Computed values

PET-OMat-S (machine-learned potential) gives SnGeN2 (space group R3m) a cell volume per atom of 18 Å3/atom.
CHGNet 0.3.0+D3(BJ) (machine-learned potential) gives cubic perovskite cesium lead fluoride (+0.5% uniaxial deformation along [001]) a cell volume per atom of 23 Å3/atom. When unstrained CsPbF3 (Pm-3m) is measured, the volume is 22.12 Å³/atom (diffraction).
PET-MAD-S 1.6+D3(BJ) (machine-learned potential) gives Sn2PtSe6 (space group P-3m1) (-2.4% uniaxial strain along [11-20]) a cell volume per atom of 24 Å3/atom.
DFT (LDA) predicts that Hf3Ti5Si8 (space group Pmm2) (at 20 GPa) has a cell volume per atom of 13 Å3/atom.
DFT-PBEsol gives PtTl<sub>4</sub> (space group Im-3m) (1 GPa) a cell volume per atom of 28 Å3/atom.
DFT-PBEsol gives PdAuSn<sub>8</sub> (space group C222) (biaxial ε<sub>∥</sub> = -1.6%, (010) plane) a cell volume per atom of 24 Å3/atom.
PET-MAD-S 1.6 (machine-learned potential) predicts that Sn<sub>4</sub>Pb<sub>9</sub>Si<sub>3</sub> (space group P3m1) has a cell volume per atom of 36 Å3/atom.
DFT-PBE gives TiCoNiAl (space group P4mm) a cell volume per atom of 13 Å3/atom.
DFT (r2SCAN) gives Ge<sub>3</sub>Si<sub>3</sub>N<sub>8</sub> (space group P-6) (biaxial ε<sub>∥</sub> = +2%, (0001) plane) a cell volume per atom of 12 Å3/atom.
PET-OMat-S (machine-learned potential) gives Sn2GeSi5 (space group Cm) (+0.8% uniaxial strain along [001]) a cell volume per atom of 24 Å3/atom.
MACE-MPA-0 (machine-learned potential) predicts that orthorhombic perovskite barium titanate (+3% uniaxial deformation along [010]) has a cell volume per atom of 14 Å3/atom. Experimentally, unstrained BaTiO3 (Amm2) has a volume of 12.87 Å³/atom (diffraction).
DFT-PBEsol gives WTiSi<sub>2</sub> (space group Pmc2<sub>1</sub>) (+1% uniaxial deformation along [001]) a cell volume per atom of 14 Å3/atom.